DFT results

When Sn3N4 (γ, spinel, Fd-3m) is measured, the shear modulus is 64 GPa (nanoindentation). SevenNet-l3i5 (machine-learned potential) predicts that β-Sn₃N₄ has a shear modulus (Hill average) of 35.99 GPa, a Young's modulus (Hill average) of 96.90 GPa, an elastic constant C11 of 145.8 GPa, an elastic constant C12 of 88.80 GPa, an elastic constant C13 of 64.47 GPa and an elastic constant C33 of 224.8 GPa.

PET-MAD-S 1.6 (machine-learned potential) predicts that Ba₅Al₉ (space group No. 166) has a shear modulus (Hill average) of 27.74 GPa, a Young's modulus (Hill average) of 67.02 GPa, an elastic constant C11 of 74.43 GPa, an elastic constant C12 of 17.91 GPa, an elastic constant C13 of 22.23 GPa and an elastic constant C33 of 70.65 GPa.

Stillinger-Weber (force field) gives ordered Hg₀.₅Zn₀.₅Se₀.₅Te₀.₅ (space group No. 160) a shear modulus (Hill average) of 20.70 GPa, a Young's modulus (Hill average) of 54.99 GPa, an elastic constant C11 of 79.57 GPa, an elastic constant C12 of 38.72 GPa, an elastic constant C13 of 38.31 GPa and an elastic constant C33 of 92.05 GPa.

When Al (Fm-3m) is measured, the shear modulus is 25.5 GPa (polycrystal, 293 K), the Young's modulus is 70 GPa (fcc), the C11 is 106.75 GPa (single crystal, 298 K), the C12 is 60.8 GPa (fcc, single crystal), the C44 is 28.34 GPa (single crystal, 300 K) and the Poisson's ratio is 0.34 (pure, soft). DFT-PBE gives Al (space group No. 225) a shear modulus (Hill average) of 27.61 GPa, a Young's modulus (Hill average) of 74.01 GPa, an elastic constant C11 of 100.7 GPa, an elastic constant C12 of 65.40 GPa, an elastic constant C44 of 37.27 GPa and a Poisson's ratio (Hill average) of 0.340.